Calculated properties

LaCuOS (space group P4/nmm)
functional: LDA
formation energy: -2.2 eV per atom

alpha-CdSO4 (space group Pmn2_1)
functional: B3LYP
formation energy: -1.4 eV per atom
experiment: formation enthalpy = -222.22 kcal/mol (291 K)

KZn4(BO3)3 (space group P2/c)
functional: optB88-vdW
formation energy: -2.1 eV per atom

hexagonal Pd2Ge
functional: B3LYP
formation energy: -0.5 eV per atom

β-MgMoO4 (space group C2/m)
functional: optB86b-vdW
formation energy: -2.4 eV per atom
experiment: formation enthalpy = -341.2 kcal/mol (298 K, EMF)

chalcopyrite AgInTe2
functional: PBEsol
formation energy: -0.2 eV per atom
experiment: formation enthalpy = -115.1 kJ/mol (powder, 298 K, solid-state EMF at 420-489 K)

Nb5Ga3 intermetallic (space group I4/mcm)
functional: BEEF-vdW, with its ensemble's spread
formation energy: -0.3 eV per atom
experiment: formation enthalpy = -212 kJ/mol, or -0.2747 eV/atom (powder, high-temperature direct synthesis calorimetry)

half-Heusler YPtSb
functional: revPBE+D3
formation energy: -1.2 eV per atom

TaPt3 intermetallic (space group P2_1/m)
functional: rev-vdW-DF2
formation energy: -0.7 eV per atom

LiSrAl3N4 (lithium strontium aluminum nitride) (space group P-1)
functional: rev-vdW-DF2
formation energy: -1.3 eV per atom

rock-salt RbCl (space group Fm-3m)
functional: r2SCAN
formation energy: -2.2 eV per atom
experiment: formation enthalpy = -435.4 kJ/mol (298 K)

half-Heusler HfPtSn
functional: r2SCAN
formation energy: -1.1 eV per atom

Tl2Hg3Se4 (thallium mercury selenide) (space group C2/c)
functional: r2SCAN+D4
formation energy: -0.3 eV per atom

zircon-type ErVO4
functional: RPBE
formation energy: -2.9 eV per atom

HgSb4S8 (space group C2/c)
functional: SCAN
formation energy: -0.2 eV per atom

KCu3S2 (potassium copper sulfide) (space group C2/m)
functional: r2SCANh
formation energy: -0.6 eV per atom

Ni2TaAl intermetallic (space group Fm-3m)
functional: r2SCANh
formation energy: -0.5 eV per atom

Mo5Ge3 (space group P63/mcm)
functional: B3LYP
formation energy: 0.1 eV per atom

aluminate sodalite Ca4Al6WO16 (space group I-43m)
functional: r2SCAN
formation energy: -3.2 eV per atom

Rb2Cu2TiS4 (rubidium copper titanium sulfide) (space group P4_2/mcm)
functional: vdW-DF3-opt2
formation energy: -1.1 eV per atom

K2AgIn3Se6 (potassium silver indium selenide) (space group C2/c)
functional: rVV10
formation energy: -0.7 eV per atom

scheelite-type CaMoO4
functional: optB86b-vdW
formation energy: -2.7 eV per atom
experiment: formation enthalpy = -1545 kJ/mol (298.15 K, solution calorimetry and solubility)

alpha-FeP4 (space group P21/c)
functional: B3LYP
formation energy: -0.2 eV per atom

CaC2-type KO2
functional: r2SCAN0
formation energy: -0.9 eV per atom
experiment: formation enthalpy = -283 kJ/mol, or -0.978 eV/atom (298 K)